MACE-MPA-0 (machine-learned potential) predicts that AuBi₂Sb₂ in Aea2, no. 41 (remark: without LO-TO splitting) has a highest phonon wavenumber at q = 0 (without LO–TO splitting) of 107 cm⁻¹.
GFN1-xTB (tight binding) predicts that Ge3Si in R3m (-1.5% biaxial strain in the (0001) plane) (remark: without LO-TO splitting) has a highest phonon wavenumber at q = 0 (without LO–TO splitting) of 339 cm⁻¹.
SevenNet-l3i5 (machine-learned potential) predicts that Mn₆IrCoN₂ in Fm3̄m, no. 225 (remark: without LO-TO splitting) has a highest phonon wavenumber at q = 0 (without LO–TO splitting) of 625 cm⁻¹.
SevenNet-0 (machine-learned potential) predicts that SbGa₃P₄ in R3m, no. 160 (remark: without LO-TO splitting) has a highest phonon wavenumber at q = 0 (without LO–TO splitting) of 336 cm⁻¹.
MACE-MPA-0 (machine-learned potential) gives CrW2CN2 in Imm2 (remark: not the ground state; without LO-TO splitting) a highest phonon wavenumber at q = 0 (without LO–TO splitting) of 602 cm⁻¹.
GGA-PBEsol predicts that CdHg₃Se₄ in P4̄3m, no. 215 (biaxially strained by -1.5% in the (001) plane, cell otherwise fixed) (remark: without LO-TO splitting) has a highest phonon wavenumber at q = 0 (without LO–TO splitting) of 189 cm⁻¹.
PET-OMAD-S (machine-learned potential) predicts that YScAlN₃ in P3m1, no. 156 (uniaxial strain ∥ [11̄00]: +2.4%) (remark: without LO-TO splitting) has a highest phonon wavenumber at q = 0 (without LO–TO splitting) of 671 cm⁻¹.
PET-OMat-S (machine-learned potential) predicts that LuYFe₄ in F4̄3m, no. 216 (remark: without LO-TO splitting) has a highest phonon wavenumber at q = 0 (without LO–TO splitting) of 250 cm⁻¹.
When CsCl (Pm-3m) is measured, the highest zone-centre phonon is 101 cm⁻¹ (film, far-infrared transmission). GGA-PBE gives α-CsCl in Pm-3m (+1.5% biaxial strain in the (001) plane) (remark: without LO-TO splitting) a highest phonon wavenumber at q = 0 (without LO–TO splitting) of 69 cm⁻¹.
PET-OMat-S (machine-learned potential) gives YAlPAs in R3m, no. 160 (remark: without LO-TO splitting) a highest phonon wavenumber at q = 0 (without LO–TO splitting) of 331 cm⁻¹.
SevenNet-0+D3(BJ) (machine-learned potential) gives alpha-magnesium antimonide (-1% biaxial strain parallel to (101̄0)) (remark: without LO-TO splitting) a highest phonon wavenumber at q = 0 (without LO–TO splitting) of 225 cm⁻¹.
GGA-PBEsol predicts that matlockite (PbFCl) in P4/nmm, no. 129 (remark: without LO-TO splitting) has a highest phonon wavenumber at q = 0 (without LO–TO splitting) of 286 cm⁻¹.
SevenNet-l3i5 (machine-learned potential) predicts that BNbO4 in I41/amd (remark: without LO-TO splitting) has a highest phonon wavenumber at q = 0 (without LO–TO splitting) of 919 cm⁻¹.
In the lab, PbTiO3 (tetragonal, P4mm) shows a highest zone-centre phonon of 794 cm⁻¹ (single crystal, A1(LO3) mode, Raman). PET-OMat-S (machine-learned potential) predicts that cubic lead titanium oxide in Pm3̄m, no. 221 (remark: without LO-TO splitting) has a highest phonon wavenumber at q = 0 (without LO–TO splitting) of 461 cm⁻¹.
MACE-MPA-0 (machine-learned potential) predicts that Ti₃MoCN₃ in Amm2, no. 38 (remark: without LO-TO splitting) has a highest phonon wavenumber at q = 0 (without LO–TO splitting) of 608 cm⁻¹.
MACE-MPA-0 (machine-learned potential) predicts that MgTl₂N₂ in R3̄m, no. 166 (remark: without LO-TO splitting) has a highest phonon wavenumber at q = 0 (without LO–TO splitting) of 448 cm⁻¹.
MACE-MPA-0 (machine-learned potential) predicts that K2TaSbO6 in P4/mmm (remark: without LO-TO splitting) has a highest phonon wavenumber at q = 0 (without LO–TO splitting) of 771 cm⁻¹.
PET-OMAD-S (machine-learned potential) gives Ti₃VSi₂Ge₂ in Pmmm, no. 47 (under 12 GPa pressure) (remark: without LO-TO splitting) a highest phonon wavenumber at q = 0 (without LO–TO splitting) of 394 cm⁻¹.
GGA-PBEsol gives Bi2O2S in I4/mmm (remark: without LO-TO splitting) a highest phonon wavenumber at q = 0 (without LO–TO splitting) of 455 cm⁻¹.
r²SCAN gives fluorite-type cobalt disilicide (-1% biaxial strain parallel to (001)) (remark: without LO-TO splitting) a highest phonon wavenumber at q = 0 (without LO–TO splitting) of 356 cm⁻¹.
GGA-PBEsol predicts that YSc₂InN₄ in I4̄m2, no. 119 (uniaxial strain ∥ [110]: -2%) (remark: without LO-TO splitting) has a highest phonon wavenumber at q = 0 (without LO–TO splitting) of 512 cm⁻¹.
GGA-PBEsol gives AgCuO in Cmme, no. 67 (remark: without LO-TO splitting) a highest phonon wavenumber at q = 0 (without LO–TO splitting) of 677 cm⁻¹.
SevenNet-l3i5 (machine-learned potential) predicts that KLaTiO₄ in I4mm, no. 107 (remark: without LO-TO splitting) has a highest phonon wavenumber at q = 0 (without LO–TO splitting) of 604 cm⁻¹.
MACE-MPA-0 (machine-learned potential) gives Ca₂AuGaO₄ in P4/mmm, no. 123 (remark: without LO-TO splitting) a highest phonon wavenumber at q = 0 (without LO–TO splitting) of 605 cm⁻¹.